First-principles data

HSE gives a sheet of PbGeS3 a theoretical widest DOS gap near the Fermi level EF of 3.147 eV and a theoretical HOMO-LUMO gap of 3.147 eV.

GGA-PBEsol gives W3Ti2SiC6 [P-62m, hexagonal] (remark: doubtful: the cell and its end members may not have kept one structure) a mixing energy relative to WSiC2 and WTiC2 in the P3m1 structure of 35.66 meV/atom.

GGA-PBE predicts that a (001)-oriented surface of rock-salt AgCl (10.9 Å thick film) has an IP of 5.4 eV. Experiment gives AgCl (Fm-3m) an ionisation energy of 6 eV (photoemission threshold).

B3LYP gives La2ScInO6 [P21/c, monoclinic] a theoretical bandgap energy of 6.4 eV.

r²SCAN predicts that a (110)-oriented surface of ordered PbS0.5Se0.5 [P4/mmm, tetragonal] (12.0 Å thick film) has a theoretical bandgap energy of 1.5 eV. As measured, bulk PbS0.5Se0.5 (alloy, Fm-3m) has a band gap of 0.33 eV (300 K).

SCAN gives CaPb [P4/mmm, tetragonal] (remark: doubtful: the cell and its end members may not have kept one structure) an alloy formation energy referenced to the Fm-3m phases of calcium and lead of -757.8 meV/atom.

r2SCAN+rVV10 gives a (11-20)-oriented surface of MgZrN2 [R-3m, rhombohedral] (6.4 Å thick film) an IP of 4.2 eV.

GGA-PBE predicts that CoNi2Si6 [P-3m1, trigonal] has an E_f of -0.4 eV/atom.